Computed values

SrBiNbO₅ [Pca2₁]
functional: r2SCAN
total magnetic moment per atom: 0.00 μB per atom

Nb₂FeB₂ [P4/mbm]
functional: r2SCAN
shear modulus of elasticity: 169 GPa
Young's modulus (Y): 414 GPa

ScVCoB6 [P2/m]
functional: r2SCAN
largest atom-resolved magnetic moment: 0.77 μ_B
μ0M: 0.00 T
Fermi-level spin polarization magnitude: 0.00 %
E(lowest non-FM order) − E(FM): -9 meV per magnetic atom

Bi₂Mg₁₀Te₇(010) [Imm2]
functional: r²SCAN+rVV10
surface energy γ: 0.40 J/m^2

Ga3AlO6 [P-1]
functional: r2SCAN
enthalpy of formation: -2.39 eV/atom

La₂Mo₂O₇ [I4₁/a]
functional: r²SCAN+U
shear modulus of elasticity: 81 GPa
Young's modulus (Y): 211 GPa

ScAl₃O₆(21̄1̄6) [R3]
functional: r2SCAN
surface energy γ: 1.84 J/m^2

HfAlC [Pmma]
functional: r2SCAN
enthalpy of formation: -0.69 eV/atom

LiLuO₂ [I4₁/amd], compare: structure
functional: RPBE
GGA-RPBE atomic volume: 12.60 Å^3/atom
ΔEf (RPBE): -2.760 eV/atom

Mn₂CoSi₃ [P3]
functional: r2SCAN
D_calc: 6.19 g/cm³
energy above the convex hull of competing phases: 38 meV/atom
atomization energy per atom: 4.55 eV/atom
D(EF): 0.20 per eV per atom

copper(II) gallate [Pmma]
functional: r²SCAN+U
computed Eg: 0.40 eV
observed: CuGa2O4 (amorphous): optical gap 3.59 eV (film, as-deposited by RF sputtering, not crystallized, Tauc plot)

zirconium(IV) nitride [C2/m]
functional: HSE06
computed Eg: 1.73 eV
observed: Zr3N4 (phase not stated): band gap 2.2 eV (approximate value)

TiMo [Pm-3m], double counting: fixed, kelvin: 600
functional: PBEsol+DMFT at 600 K with a fixed double counting
proportion of states on the magnetic ions at the poorer edge of the DMFT band gap, defined as 0 if the gap is absent or set by a broad band: 0.00 %

K2LiRhH6 [Fm-3m]
functional: r2SCAN
V/N: 11.9 Å^3/atom

Ba2SrPb2Sn4 [C2/m]
functional: r²SCAN+rVV10
shear modulus of elasticity: 21 GPa
Young's modulus (Y): 53 GPa

GaTi₃O₆ [C2/m]
functional: r²SCAN+U
D_calc: 4.16 g/cm³
energy above the convex hull of competing phases: 36 meV/atom
D(EF): 0.08 per eV per atom

NiPd₆TlH₂ [P4/mmm]
functional: PBEsol
V/N: 12.4 Å^3/atom

Ba₂Sr₂BeO₅ [P3̄m1]
functional: r2SCAN
enthalpy of formation: -2.72 eV/atom

MgZn₂P₂ [P3̄m1]
functional: r2SCAN
total magnetic moment per atom: 0.00 μB per atom

Ra₃Fe₄O₉ [Im3̄]
functional: r²SCAN+U
shear modulus of elasticity: 29 GPa
Young's modulus (Y): 78 GPa

CaBiGaB₂O₇ [Cmm2]
functional: HSE06
computed Eg: 4.98 eV

AuGaHfO₃ [P2₁/c]
functional: r2SCAN
enthalpy of formation: -2.44 eV/atom

Nb₄Si [P4₂/mmc]
functional: r2SCAN
V/N: 16.9 Å^3/atom

Mn₃FeIr₂ [Amm2]
functional: r2SCAN
total magnetic moment per atom: 0.00 μB per atom

Co₂VO₄ [Cm]
functional: r²SCAN+U
total magnetic moment per atom: 0.57 μB per atom
observed: Co2VO4 (spinel, Fd-3m): saturation moment per atom 0.03 μB (4.2 K)

Y₂Si₅ [Cmcm], ISPIN = 1
functional: r2SCAN
V/N: 20.0 Å^3/atom

Mo₂Te₃ [P1̄]
functional: r²SCAN+rVV10
D_calc: 7.20 g/cm³
energy above the convex hull of competing phases: 32 meV/atom
atomization energy per atom: 4.17 eV/atom
D(EF): 0.45 per eV per atom

barium titanium sulfide [Pnma]
functional: r²SCAN+rVV10
computed Eg: 0.46 eV
observed: BaTiS3 (hexagonal room-temperature phase, P63cm): band gap 0.3 eV (300 K, scanning tunnelling spectroscopy)

Mg₂ZrAu [Pmc2₁]
functional: r2SCAN
D_calc: 6.93 g/cm³
energy above the convex hull of competing phases: 68 meV/atom
atomization energy per atom: 3.48 eV/atom
D(EF): 0.56 per eV per atom

Y3Fe2Co4Si6 [C2/m]
functional: r2SCAN
V/N: 14.7 Å^3/atom

BaNi₂Al [Cmmm]
functional: r2SCAN
total magnetic moment per atom: 0.00 μB per atom

ZrSi₂N₄ [P6₁22]
functional: r2SCAN
computed Eg: 2.17 eV